Calculated properties

Crystal  Space group  Case  Theory  Remark  Result  measured
CdCu3SnSiO8  R3m  -2% biaxial strain in the (0001) plane  GGA-PBEsol  -  strain perpendicular to the (0001) plane 2.654 %  -
SnGe3Si12  Cm  +1.6% biaxial strain in the (100) plane  HSE06@PBE  doubtful: the step to a band edge, which was taken from another method's bands, may not hold here  computed smallest valence-to-conduction band gap at the same k-point 0.965 eV  -
MoNi4  I4/m  +0.5% biaxial strain in the (001) plane  GGA-PBE  -  strain perpendicular to the (001) plane -0.622 %  -
SrFe2ZrO6  P4/mmm  -  MACE-MPA-0 (machine-learned potential)  without LO-TO splitting  highest Γ-point phonon frequency 656 cm^-1  -
In3Al2P3As2  Imm2  -  PET-MAD-S 1.6 (machine-learned potential)  -  volume per atom 24.5 Å³/atom  -
WMoN2  P-3m1  -  GGA-PBEsol  -  elastic modulus C13 243.0 GPa; elastic modulus C33 835.7 GPa; elastic modulus C44 301.9 GPa; ν (Hill average) 0.239; longitudinal wave speed cL in a polycrystal 7.523 km s⁻¹; transverse acoustic velocity vT in polycrystalline form 4.407 km s⁻¹  -
Cd6S3Se2Te  P4/mmm  -  PET-MAD-S 1.6 (machine-learned potential)  without LO-TO splitting  highest Γ-point phonon frequency 221 cm^-1  -
NiSb  F-43m  -  MACE-MPA-0 (machine-learned potential)  -  energy per atom referenced to the P63/mmc structure 461.4 meV per atom  -
titanium monosilicide  Cmmm  +2.25% biaxial strain in the (001) plane  GGA-PBE  -  N(E) within ~0.2 eV of EF 0.600 states/eV per atom; strain energy 8.924 meV per atom; average in-plane stress (tensile positive) 4.093 GPa  -
cadmium tin oxide CdSn3O4  P4mm  -  MACE-MPA-0+D3(BJ) (machine-learned potential)  -  E_f -1.32 eV/atom  -
titanium tungsten niobium silicide TiW2NbSi4  Pmm2  +2% uniaxial strain along [010]  rSCAN  -  N(E) within ~0.2 eV of EF 0.434 states/eV per atom  -
hafnium chromium nitride Hf5CrN6  P4/mmm  on the lattice of Hf5TiN6  GGA-PBEsol  -  mean distance to the closest neighbouring atom 2.172 Å; ⟨dNN⟩ (Cr site, 6-fold coordination) 2.202 Å  -
GaAlBN3  P3m1  at 9 GPa  PET-MAD-S 1.6 (machine-learned potential)  -  volume per atom 8.9 Å³/atom  -
yttrium lutetium oxide YLuO3  P3m1  -  SevenNet-l3i5+D3(BJ) (machine-learned potential)  -  bulk modulus B0 148 GPa  -
yttrium titanium oxide YTiO3  Pm-3m  -  PET-OMat-S (machine-learned potential)  -  volume per atom 11.8 Å³/atom  YTiO3 (Pnma): volume = 11.47 Å³/atom (127 K, diffraction)
Tl2SnPbI6  P4/mmm  -  LDA  -  effective mass of electrons 0.09 m_e  -
1T-hafnium diselenide  P-3m1  -  LDA  -  Voigt–Reuss–Hill shear modulus 28.90 GPa; polycrystalline Young's modulus (Hill) 69.67 GPa; elastic modulus C11 127.6 GPa; elastic modulus C12 24.18 GPa; elastic modulus C13 9.39 GPa  -
Sc-Hf compound ScHf5  P-62m  -  GGA-PBE  -  computed band gap Eg 0.00 eV  -
perovskite SrTaNO2  I4/mcm  -1.2% biaxial strain in the (001) plane  GGA-PBEsol  -  volume per atom 12.6 Å³/atom  -
magnesium germanium nitride  R-3m  on the lattice of MgSnN2  GGA-PBEsol  without LO-TO splitting  highest Γ-point phonon frequency 536 cm^-1  -
PdNi2Si3  P4mm  +2% uniaxial strain along [100], other dimensions held  LDA  -  mean distance to the closest neighbouring atom 2.320 Å; min. Pd–1NN distance 2.401 Å; longest Pd–neighbour distance in the first coordination sphere 2.780 Å  -
ZrNbCN  R3m  on the lattice of TiNbCN  optB88-vdW  -  N(E) within ~0.2 eV of EF 0.291 states/eV per atom; mean carrier speed at the Fermi energy 7.427 10⁵ m/s  -
copper indium gallium oxide Cu4In3GaO8  P2/m  at 6 GPa  GGA-PBEsol  -  longest Ga–neighbour distance in the first coordination sphere 2.038 Å; relative volume change -4.101 %  -
maricite-type sodium manganese phosphate  -  -1.5% biaxial strain in the (100) plane  r²SCAN  not the ground state; doubtful  direction-averaged hole mass mh (harmonic mean) 5.570 m_e  -
rock salt silicon carbide  -  -  rev-vdW-DF2  -  density ρ 3.980 g/cm³; mean distance to the closest neighbouring atom 2.030 Å; lattice parameter a 4.060 Å; minimum distance from Si to any other atom 2.030 Å  SiC (hexagonal, P63mc): density = 3211 kg/m³ (298 K)
lead titanium chloride PbTiCl6  R3  -  PBE+D3(BJ)  -  direction-averaged hole mass mh (harmonic mean) 2.279 m_e; Voigt–Reuss–Hill shear modulus 5.79 GPa; polycrystalline Young's modulus (Hill) 15.31 GPa; elastic modulus C11 25.58 GPa; elastic modulus C12 16.55 GPa  -
Ba2TiSnO6  P4/mmm  -  GGA-PBE  -  volume per atom 13.8 Å³/atom  -
boron antimonide  -  2D sheet, +2% biaxial strain in its plane  LDA  -  lowest zone-centre optic mode frequency (negative when imaginary) 138.5 cm^-1  -
TiNbCN  Cm  -  LDA (VWN)  -  N(E) within ~0.4 eV of EF 0.343 states/eV per atom  -
CdB4Ge  Pmmm  -  r²SCAN  -  volume per atom 10.8 Å³/atom  -
IrCu2Al3  P4/mmm  -  SCAN  -  computed band gap Eg 0.00 eV  -
rhombohedral tungsten disulfide  -  -  LDA  -  volume per atom 16.9 Å³/atom  volume = 17.74 Å³/atom (diffraction)